Simulation summary

* monocalcium dialuminate (Pnma): DFT (r2SCAN) volume per atom 14.0 Å³ per atom [experiment: CaAl4O7 (C2/c): volume 12.32 Å³/atom (diffraction)]